Crystal & Symmetry & Case & Theory & Remark & Magnetic moment per atom [μB/atom] & experiment \\
\hline
quaternary Heusler MnCoNiSn & - & - & SCAN & - & 1.49 & saturation moment per atom 1.2 μB (5 K, magnetisation isotherm to 50 kOe) \\
LiOsF$_{6}$ & #148 & - & rVV10+U & - & 0.38 & - \\
Cr$_{2}$Ru$_{3}$Ir$_{3}$ & #69 & - & DFT (PBEsol) & - & 0.16 & - \\
Ce$_{6}$IrO$_{12}$ & #148 & - & DFT (PBEsol) & - & 0.16 & - \\
CaZrCo$_{2}$ & #123 & in the unit cell of CaZrIr$_{2}$ & hybrid DFT (HSE06) & - & 0.46 & - \\
D03 triiron silicide & - & -2.4% axial strain in the [001] direction & DFT (PBEsol) & - & 1.17 & unstrained Fe3Si (Fm-3m): saturation moment per atom 1.2 μB (saturation magnetization) \\
Hf$_{2}$CrN & #194 & - & DFT-LDA & not the ground state & 0.36 & - \\
LaNdRh$_{4}$Pt$_{6}$ & #71 & - & PBEsol+U & - & 0.08 & - \\
MnRh2Al3 & P4/mmm & -0.75% biaxial strain in the (001) plane & revTPSS & - & 0.39 & - \\
Ga2CrN3 & C2/m & - & hybrid DFT (HSE06) & - & 0.00 & - \\
CaNi$_{4}$O$_{8}$ & #166 & (0001) biaxial strain, ε = +0.5% & mBEEF & - & 0.15 & - \\
MnIr7 & Fm-3m & - & optB86b-vdW & not the ground state & 0.29 & - \\
Fe$_{3}$As$_{2}$ & #164 & - & hybrid DFT (HSE06) & doubtful: the cell isn't fully relaxed & 2.03 & - \\
CdRhF$_{6}$ & #148 & in the unit cell of HgRhF$_{6}$ & mBEEF & - & 0.12 & - \\
Ti2FeIr2PdAl2 & P-4m2 & -1% biaxial strain in the (001) plane & MN15-L & - & 0.13 & - \\
PtNi$_{3}$O$_{6}$ & #146 & (0001) biaxial strain, ε = +3% & MVS & - & 0.00 & - \\
FeCo$_{4}$Pd & #156 & - & DFT (PBEsol) & - & 1.54 & - \\
Sc$_{2}$NbVO$_{7}$ & #8 & - & DFT (r2SCAN) & - & 0.18 & - \\
Hf$_{2}$Mn$_{3}$Ir & #166 & - & optPBE-vdW & not the ground state & 0.74 & - \\
KTiF2BrCl & I4/mmm & - & DFT-LDA & - & 0.17 & - \\
MnCu2Ga & Fm-3m & - & r2SCAN+SOC & - & 0.98 & - \\
MnPd2PtO6 & Cmmm & - & r2SCAN+rVV10 & - & 0.46 & - \\
ErInCu$_{4}$ & #216 & - & hybrid DFT (HSE06) & doubtful: the run may have ended in a false, metastable or unconverged electronic or spin state & 0.15 & - \\
NbIrTiAl & #216 & - & r2SCAN+SOC & not the ground state & 0.73 & - \\
MoRuIrO$_{6}$ & #156 & - & DFT (PBEsol) & - & 0.21 & - \\
LaMn$_{2}$AlGaC & #99 & - & DFT-LDA & - & 0.26 & - \\
MnIn & #191 & - & optB88-vdW+SOC & - & 1.49 & - \\
nickel gallium oxide (NiGa$_{2}$O$_{4}$) & #164 & - & r2SCAN+rVV10 & - & 0.29 & - \\
PtNi & #166 & - & hybrid DFT (HSE06) & - & 0.63 & PtNi (disordered, Fm-3m): saturation moment per atom 0.25 μB (disordered, vibrating sample magnetometer) \\
ZrFe$_{4}$Au & #216 & biaxially strained by -1.5% in the (001) plane, cell otherwise fixed & hybrid DFT (HSE06) & - & 1.68 & - \\
CoMn$_{3}$B$_{2}$ & #42 & - & DFT (r2SCAN) & - & 1.30 & - \\
Cd$_{2}$MnI$_{5}$Cl & #8 & -1.5% axial strain in the [100] direction & LDA+U & - & 0.56 & - \\